Calculated properties

LAK run on B2CSe (R3m, no. 160), two-dimensional crystal, number of layers: 3 (remark: doubtful) finished: electron affinity = 3.42 eV
DFT (PBEsol) run on Pb2Si3Ge5 (C2) finished: average distance from Pb to its 4 nearest neighbors = 2.703 Å
r²SCAN+rVV10 run on TiNbMo2 (Imm2), (010) surface, 6.6 Å film (remark: doubtful: it includes the strain energy of another functional's geometry) finished: surface energy γ = 2.91 J/m²
DFT (PBE) run on zinc silicate (Zn2SiO4) (I-42d, no. 122) finished: unit-cell edge length a = 7.115 Å, length of lattice vector c = 6.509 Å [measured: a = 7.007, c = 6.464 Å (diffraction structure refinement)]
MACE-MPA-0 (machine-learned potential) run on B27 titanium monosilicide, neutral Si monovacancy (V_Si), Si-rich case, periodic cell with 32 atoms finished: defect formation energy = 2.28 eV
DFT (PBEsol) run on Si5C3, two-dimensional crystal (remark: doubtful: the cell and its end members may not have kept one structure) finished: mixing enthalpy ΔH_mix referenced to the corresponding pure C and Si sheets = 240.1 meV/atom
DFT (PBE) run on ordered TiSi0.5Ge0.5 (Pmmm, no. 47), neutral antisite Si on the Ti sublattice (Si_Ti) (site 2 of 2), 32 atoms per supercell finished: density of states N(E) averaged over approximately E_F ± 0.4 eV = 0.645 states/eV per atom
AM05 run on AgAl (R-3m, no. 166) finished: calculated energy band gap = 0.00 eV